tetragonal MgSn5O6 (space group P4mm) by SevenNet-0+D3(BJ) (machine-learned potential) → lowest optical phonon at the zone centre (negative if imaginary) 10.53 cm⁻¹
hexagonal diruthenium phosphide (space group P-62m) by SevenNet-l3i5 (machine-learned potential) → energy of formation -0.42 eV/atom
Fe3Al (space group Fm-3m) by r2SCAN → density of states within about 0.2 eV of the Fermi level 0.953 states/eV per atom, mean Fermi velocity 3.033 10⁵ m/s, spin polarisation near the Fermi level -64.80 %, largest spin moment on one atom 2.606 μB; vs experiment: ordered moment = 1.46 μB (D03, for Fe, 298 K, A site, neutron diffraction)
trigonal MnZnOS (space group P3m1), uniaxial strain ε = -2.25% along [0001] by TASK → largest spin moment on one atom 4.528 μB
cubic ZrZn3 (space group Pm-3m) by PET-MAD-S 1.6 (machine-learned potential) → energy of formation -0.32 eV/atom
Li2MnSiO4 (space group Fmm2), +0.5% biaxial strain in the (100) plane by PBEsol → largest spin moment on one atom 4.338 μB, energy relative to the unstrained cell 0.169 meV/atom, mean in-plane stress, positive in tension 0.883 GPa
In (space group P6/mmm) by SCAN → density of states within about 0.2 eV of the Fermi level 0.454 states/eV per atom
tetragonal TiInN2 (space group P4/mmm) by RPBE → volume 11.9 Å³/atom
monoclinic HfCrAs4 (space group Cm) by PET-OMat-S (machine-learned potential) → volume 17.8 Å³/atom
orthorhombic GeSi2O6 (space group C222), +3.6% biaxial strain in (100), no Poisson relaxation by PET-OMat-S+D3(BJ) (machine-learned potential) → energy relative to the unstrained cell 29.49 meV/atom, mean in-plane stress, positive in tension 8.456 GPa
rhombohedral InAl3O6 (space group R3) by MACE-MPA-0 (machine-learned potential) → energy of formation -2.75 eV/atom
LiI (space group P63mc) by HSE03 → theoretical band gap 5.26 eV; vs experiment: LiI (P63mc): optical gap = 6.12 eV (film, exciton spectrum)